Simulation summary

Compound & Symmetry & System & Theory & Remark & Result & measured \\
\hline
Hf3NiSi4 & Pm & +0.75% isotropic strain within the (010) plane & DFT (PBEsol) & - & longest distance from Hf to its first shell of neighbours 2.945 Å; strain normal to the (010) plane -0.690 % & - \\
PtPdTe2S2 & P2/m & - & DFT (PBEsol) & - & formation energy -0.4 eV per atom & - \\
Ni3Au3Sn2 & Pm & +1% isotropic strain within the (001) plane & DFT (PBE) & doubtful: the average over energy may be far from the value at the Fermi level itself, and can even change the other way & density of states within about 0.2 eV of the Fermi level 0.516 states/eV per atom & - \\
ordered Sn0.5Ge0.5O & Cmc2_1 & - & DFT (PBE) & - & mean electron effective mass 0.44 electron masses & - \\
LaAlO3 & P3m1 & - & DFT (PBE) & - & calculated band gap 2.4 eV & LaAlO3 (perovskite, R-3c): band gap 5.6 eV \\
La2NiSiS6 & P4/mmm & - & DFT-LDA & - & density of states within about 0.2 eV of the Fermi level 0.361 states/eV per atom & - \\
ordered Sn0.5Ge0.5Si2N4 & Pm & -2% isotropic strain within the (001) plane & GFN1-xTB (tight binding) & - & volume 11 Å³ per atom & - \\
PbSrTi2O6 & I-42m & same cell size and shape as PbSrSn2O6 & r2SCAN meta-GGA & doubtful & mean electron effective mass 0.73 electron masses & - \\
L12 TiZn3 & - & - & r2SCAN meta-GGA & - & density of states within about 0.2 eV of the Fermi level 0.749 states/eV per atom; mean Fermi velocity 3.745 10⁵ m/s & - \\
ordered Mg0.5Zn0.5 & P6_3/mmc & - & DFT (PBE) & - & volume 18 Å³ per atom & - \\
ordered Cd0.6Zn0.4S0.6Se0.4 & R3m & - & DFT-LDA & - & mean electron effective mass 0.10 electron masses & - \\
Al4AsSb3 & Cm & +1.5% biaxial strain in the (010) plane, other dimensions held & DFT (PBE) & - & hole mass (harmonic mean over directions) 0.154 m_e; energy relative to the unstrained cell 5.137 meV/atom; mean in-plane stress, positive in tension 1.832 GPa & - \\
cubic perovskite BaTiO3 & - & -4.5% isotropic strain within the (110) plane & SevenNet-0 (machine-learned potential) & - & volume 12 Å³ per atom & unstrained BaTiO3 (Pm-3m): volume 12.86 Å³/atom (diffraction) \\
ZrWMnOs & I-4m2 & - & r2SCAN meta-GGA & doubtful: it includes the strain energy of another functional's geometry & formation energy 0.0 eV per atom & - \\
HgZn2Sn3P6 & P-4m2 & +1% isotropic strain within the (110) plane & DFT (PBE) & - & energy relative to the unstrained cell 1.190 meV/atom; mean in-plane stress, positive in tension 0.870 GPa & - \\
TiSiO4 & P2 & - & DFT (PBE) & doubtful: it includes the strain energy of another functional's geometry & formation energy -2.9 eV per atom & - \\
PbSrHfTiO6 & Pmm2 & - & DFT (PBEsol) & - & hole mass (harmonic mean over directions) 0.539 m_e & - \\
Pt2ZnSn & F-43m & - & DFT (PBEsol) & - & lowest optical phonon at the zone centre (negative if imaginary) 92.89 cm⁻¹ & - \\
rutile TiO2 & P4_2/mnm & - & GW (G0W0 from PBE) & - & calculated smallest direct gap 3.253 eV & smallest direct gap 3.2 eV (rutile) \\
SnGeBi4Te8 & - & sheet, +3.6% biaxial strain in its plane & revTPSS & - & mean electron effective mass 0.10 electron masses & - \\
Ti3VC2N2 & Cm & -1.2% isotropic strain within the (001) plane & DFT (PBEsol) & - & lattice constant a 9.783 Å; lattice constant b 2.937 Å; lattice constant c 5.180 Å; density 5.586 g/cm³; mean distance to the nearest neighbour 2.067 Å; shortest distance from V to its first shell of neighbours 2.037 Å & - \\
MnCo3 & R-3m & -1% biaxial strain in the (0001) plane & DFT (PBEsol) & - & density of states within about 0.2 eV of the Fermi level 1.289 states/eV per atom; mean Fermi velocity 2.619 10⁵ m/s; spin polarisation near the Fermi level -37.31 %; largest spin moment on one atom 2.588 μB; energy relative to the unstrained cell 3.559 meV/atom; mean in-plane stress, positive in tension -4.758 GPa & unstrained Co0.75Mn0.25 (alloy, Fm-3m): ordered moment 0.6 μB (for Co, average moment) \\
ZrPtS4 & P2/m & - & MACE-MPA-0+D3(BJ) (machine-learned potential) & - & volume 20 Å³ per atom & - \\
Al2NP & R3m & under uniaxial strain of +1.6% in the [1-100] direction & PET-OMat-S (machine-learned potential) & without LO-TO splitting & highest zone-center phonon frequency 631 cm⁻¹ & - \\